intermetallic TaWAl10 (P312) was studied in DFT (r2SCAN), where its single-crystal elastic constant C33 equals 283.6 GPa, its single-crystal elastic constant C44 equals 105.1 GPa, its Poisson's ratio (Voigt–Reuss–Hill average) equals 0.197, its polycrystalline longitudinal sound velocity equals 6.831 km s⁻¹, its transverse sound velocity vt of the polycrystalline aggregate equals 4.196 km s⁻¹ and its Debye temperature derived from elastic moduli equals 552.9 K.
Within DFT (PBEsol), intermetallic Co2Pd2Fe (I4mm) is found to have an atomic volume of 12.4 Å³/atom.
In7N3As3Sb (Imm2) was studied in DFT (r2SCAN), where its atomic volume equals 22.9 Å³/atom.
B6As5Sb (Pm) (-1% biaxial strain in the (100) plane) was studied in hybrid DFT (HSE06), where its computed electronic band gap equals 1.42 eV.
SbNi2GaO6 (R3) was studied in DFT (r2SCAN), where its single-crystal elastic constant C33 equals 303.8 GPa, its single-crystal elastic constant C44 equals 94.15 GPa, its maximum spin magnetic moment on a single atom equals 1.644 μ_B, its Poisson's ratio (Voigt–Reuss–Hill average) equals 0.301, its polycrystalline longitudinal sound velocity equals 7.085 km s⁻¹ and its transverse sound velocity vt of the polycrystalline aggregate equals 3.778 km s⁻¹.
Within SevenNet-0 (machine-learned potential), Ru5Rh (C2/m) (+2.4% biaxial strain in the (001) plane, other dimensions held) is found to have a strain energy Es of 25.73 meV per atom and an average in-plane stress (tensile positive) of 11.74 GPa.
Within rigid-ion Morse (force field), the barium copper oxide BaCu2O2 (I4_1/amd) (under biaxial strain of +2% in the (001) plane) (remark: doubtful: it relaxed to a cell whose proportions differ from the given one's by over 8%) is found to have an atomic volume of 16.5 Å³/atom. When unstrained BaCu2O2 (I41/amd) is measured, the volume is 16.48 Å³/atom (diffraction).
SbGa3S4Te2 (Cm) was studied in DFT (r2SCAN), where its conduction-band effective mass equals 0.98 m_e.